Computed values

When O6 Ru1 Sr1 V1 [P3] is calculated with r²SCAN, the volume is 13.3 A^3/atom.
When Ga1 Ni2 Te3 [P-3m1] is calculated with r2SCAN+rVV10, the volume is 21.6 A^3/atom.
When Li1 Np1 O8 Sb2 [Cmmm] is calculated with r2SCAN+U, the volume is 12.6 A^3/atom.
When Na4PuO4(OH)3·2H2O [P-1] is calculated with r²SCAN, the volume is 10.9 A^3/atom. Measurements on it find a volume of 11.02 Å³/atom (100 K, diffraction).